First-principles data

Calculations on hexagonal tantalum diboride with PBEsol (remark: without LO-TO splitting) yield a highest zone-center phonon frequency of 818 cm⁻¹.
Calculations on Na2HgO2 (I4/mmm) with PET-OMAD-S (machine-learned potential) yield a shear modulus (Hill average) of 28.02 GPa, a Young's modulus (Hill average) of 69.58 GPa, an elastic constant C11 of 78.59 GPa, an elastic constant C12 of 11.43 GPa, an elastic constant C13 of 20.67 GPa and an elastic constant C33 of 170.8 GPa.
With PET-MAD-S 1.6 (machine-learned potential), we obtain for C2 Nb1 Si1 (P3m1) a lowest optical phonon at the zone centre (negative if imaginary) of 106.7 cm⁻¹.
With HSE06@PBE, we obtain for SrGaSiH (P3m1) a calculated smallest direct gap of 1.740 eV.
With PET-MAD-S 1.6 (machine-learned potential), we obtain for Nb1 Zn2 (Fd3̄m) a volume of 14.8 Å³ per atom. As measured, Nb1 Zn2 (P63/mmc) has a volume of 15.02 Å³/atom (diffraction).
With PBEsol, we obtain for HfNbCN (P3m1) an elastic constant C13 of 143.6 GPa, an elastic constant C33 of 593.6 GPa, an elastic constant C44 of 125.0 GPa, a Drude plasma energy (mean over directions) of 3.412 eV, a Drude plasma energy (in the basal plane) of 2.784 eV and a Drude plasma energy (along c) of 4.407 eV.
Calculations on Nowotny–Juza lithium zinc phosphide with GW (G0W0@PBEsol) yield a calculated smallest direct gap of 2.375 eV.
With PET-OMAD-S (machine-learned potential), we obtain for AlBAs2 (P-4m2) a bulk modulus of 91 GPa.
With PBE, we obtain for Ag1 Sb2 Y1 (P4/nmm) a density of states within about 0.2 eV of the Fermi level of 0.289 states/eV per atom.
With HSE06, we obtain for TaNbRu2Sb2 (P-4m2) (remark: doubtful: it includes the strain energy of another functional's geometry) an energy of mixing from TaRuSb and NbRuSb in the F-43m structure of -1.410 meV/atom.
Calculations on rock salt lithium fluoride with PBEsol yield a density of 2.686 g/cm³, a mean distance to the nearest neighbour of 2.002 Å, a lattice constant a of 4.003 Å and a mean distance from the Li site to its 6 nearest neighbours of 2.002 Å. As measured, it has a density of 2.64 g/cm³ (NaCl type) and a = 4.017 Å.
Calculations on Al2 N3 Sc1 (I4̄m2) with PBEsol yield a bulk modulus of 179 GPa.
With PBE, we obtain for wurtzite ZnO (P63mc) (-2.4% biaxial strain in the (0001) plane) an energy relative to the unstrained cell of 9.804 meV/atom and a mean in-plane stress, positive in tension of -5.245 GPa.
Calculations on N4 Nb1 Zr3 (Cmmm) with PBEsol yield a density of states within about 0.2 eV of the Fermi level of 0.378 states/eV per atom.
With LDA, we obtain for bcc barium (at 3 GPa) (remark: doubtful) a density of states within about 0.2 eV of the Fermi level of 0.958 states/eV per atom.
With PET-OMAD-S (machine-learned potential), we obtain for Al1 C1 Ti1 W1 (P6̄m2) a volume of 13.2 Å³ per atom.